Crystal  Symmetry  Functional  Remark  Result  experiment
tetragonal YZrSb  #139  r2SCAN meta-GGA  the magnetic order is undecided  highest magnetic moment on any atom 0.10 μ_B; μ_0M_s 0.06 T; abs((N_↑ − N_↓)/(N_↑ + N_↓)) at EF 26 %; energy change from FM to the most stable non-FM ordering 0.0 meV per magnetic atom  -
orthorhombic KAuTe  #63  rev-vdW-DF2  -  net magnetization 0.00 Bohr magnetons per atom  -
P2O5  Fdd2  r2SCAN+rVV10  -  ρ_calc 2.74 g/cm³; E_compound − E_competing phases 14 meV per atom; atomization energy per atom 5.20 eV/atom  density = 2.72 g/cm³ (O-form, orthorhombic); P2O5 (hexagonal, R3c): cohesive energy = 4.9512 eV per atom (0 K)
TlCoO2  I-42d  r2SCAN+U  -  mean atomic volume 15.7 A^3/atom  -
K5Mn6Sb4As2  I4/mmm  DFT (PBE)  -  highest magnetic moment on any atom 3.80 μ_B; energy change from FM to the most stable non-FM ordering -326 meV per magnetic atom  -
orthorhombic RbLiAl₂Se₄  #46  HSEsol  -  mean atomic volume 31.1 A^3/atom  -
tetragonal TaSF₂  #123  DFT (PBE)  -  modulus of rigidity (G) 45 GPa; Young's modulus of elasticity 119 GPa  -
orthorhombic Li₂CaGe  #59  HSE06 hybrid DFT  -  calculated bandgap 0.00 eV  -
gamma-InSe  -  HSE06 hybrid DFT  -  calculated bandgap 0.99 eV  band gap = 1.35 eV (at an unstated temperature, from exciton peaks in transmission)
tetragonal BaNiC₂  #119  r2SCAN meta-GGA  -  modulus of rigidity (G) 21 GPa; Young's modulus of elasticity 57 GPa  -
orthorhombic NaBa₂Cd₂Bi₄  #64  r2SCAN meta-GGA  -  calculated bandgap 0.00 eV  -
Eu3SnO  Pm-3m  r2SCAN+U, with Eu²⁺ and U = 5 eV  -  lowest-lying empty 4f level position calculated with r2SCAN + Hubbard U 8.6 eV; highest filled 4f level in r2SCAN+U -1.7 eV  -